MACE-MPA-0 (machine-learned potential) run on WC-type NbN [P6̄m2, hexagonal], at 6 GPa finished: V/N = 10.8 Å3/atom [experimental value: NbN (P-6m2) at ambient pressure: volume = 10.44 Å³/atom (diffraction)]
LDA run on Na₂ZnSe₂ [Ibam, orthorhombic] finished: conduction-band effective mass = 0.17 m0
PBE+U run on Li₂NiO₂F [C2/m, monoclinic] finished: max. atomic spin moment ms = 1.130 Bohr magnetons
PBE run on Ti₂Ga [P6₃/mmc, hexagonal] finished: electronic density of states near the Fermi level (within about 0.2 eV) = 1.203 states/eV per atom